According to PBEsol, BaV2O6·H2O in P212121, No. 19 has a ΔH_f of -2.29 eV atom⁻¹.
According to rev-vdW-DF2, Na6OS8Si3 in P21/c, No. 14 has a ΔH_f of -1.25 eV atom⁻¹.
According to PBE, Ba2O7Si2Zn in C2/c, No. 15 has a ΔH_f of -2.74 eV atom⁻¹.
At the PBE0 level, FeLa4Sb2Se10 in Pbcm, No. 57 shows a ΔH_f of -1.52 eV atom⁻¹.
According to MS2, cesium silver bismuth chloride double perovskite in Fm-3m, No. 225 has a ΔH_f of -1.43 eV atom⁻¹.
According to PET-OMATPES (a learned potential that was trained on r²SCAN), at its own relaxed structure and not DFT's, α-zirconium monosilicide in Pnma, No. 62 has a ΔH_f of -0.97 eV atom⁻¹. Experimentally, ZrSi (Pnma) has a formation enthalpy of -37 kcal/mol (FeB type, 298 K).
According to BLYP, Al3Pd2Sm in P6/mmm, No. 191 has a ΔH_f of -0.86 eV atom⁻¹.
According to r2SCAN, D022 vanadium trialuminide has a ΔH_f of -0.34 eV atom⁻¹. Measurements on it find a formation enthalpy of -111 kJ/mol, or -0.288 eV per atom (at 298 K, by calorimetry).